Calculated properties

| Compound | Space group | Case | Functional | Volume per atom [A^3/atom] | observed |
|---|---|---|---|---|---|
| Sn2Ge3SSe4 | Cm | +0.5% biaxial strain in the (001) plane | DFT-PBEsol | 23.5 | - |
| Nb1 S2 Se2 Sn1 | #10 | - | DFT (LDA) | 22.1 | - |
| RuB2 | Pmmn | -0.8% uniaxial strain along [100] | DFT-PBEsol | 8.8 | unstrained RuB2 (Pmmn): volume = 8.97 Å³/atom (diffraction) |
| AlGa3N4 | P3m1 | - | GFN1-xTB (tight binding) | 12.8 | - |